{"compound": "K2AmF6", "space_group": "Immm", "method": "HSE06", "computed band gap [eV]": 3.61}
{"compound": "SrYS2", "space_group": "P4/mmm, #123", "method": "r2SCAN", "computed band gap [eV]": 0.00}
{"compound": "Rb2Ge2Se5", "space_group": "C2/c, #15", "method": "HSE06", "computed band gap [eV]": 2.57}
{"compound": "Sc6Ni5Sn", "space_group": "Cmmm, #65", "method": "r2SCAN", "computed band gap [eV]": 0.00}
{"compound": "YCu2Br6", "space_group": "C2/c, #15", "method": "r2SCAN+U+rVV10", "computed band gap [eV]": 0.37}
{"compound": "Sr2GaNbO6", "space_group": "I4/m, #87", "method": "HSE06", "computed band gap [eV]": 4.96, "lab value": "band gap 3.8 eV (powder, diffuse reflectance)"}
{"compound": "BaAl4O7", "space_group": "Pmn21, #31", "method": "HSE06", "computed band gap [eV]": 6.06}
{"compound": "RbMg3CdSb3", "space_group": "Pmm2, #25", "method": "HSE06", "computed band gap [eV]": 1.19}
{"compound": "Ba3Bi2", "space_group": "I-42d, #122", "method": "HSE06", "computed band gap [eV]": 0.33}
{"compound": "Ca2Ir5Ga4", "space_group": "Fmmm, #69", "method": "r2SCAN", "computed band gap [eV]": 0.00}
{"compound": "KBaPSe4", "space_group": "Pnma, #62", "method": "HSE06", "computed band gap [eV]": 2.05}
{"compound": "MgNiRuAl", "space_group": "F-43m, #216", "method": "r2SCAN", "computed band gap [eV]": 0.00}
{"compound": "FrPbCl3", "space_group": "P4/mbm, #127", "method": "r2SCAN+rVV10", "computed band gap [eV]": 2.49}
{"compound": "Li4Al3Ge3O12I sodalite", "method": "HSE06", "computed band gap [eV]": 4.63}
{"compound": "Co3TeO8", "space_group": "R-3m, #166", "method": "HSE06", "computed band gap [eV]": 1.78}
{"compound": "Sr2Pa2O5Se2", "space_group": "I4/mmm, #139", "method": "HSE06", "computed band gap [eV]": 3.07}